compound	symmetry	method	atomic volume [Å^3/atom]	experimental value
ilmenite nickel titanate	R-3	PBE+U	10	volume 10.11 Å³/atom (diffraction)
NbSbO4	Pna21	BLYP	15	volume 13.47 Å³/atom (diffraction)
Ba5In4Te4S7	Imm2	revPBE+D3	31	volume 31.43 Å³/atom (293 K, diffraction)
phenacite (beryllium silicate)	-	revPBE+D3	9	volume 8.85 Å³/atom (diffraction)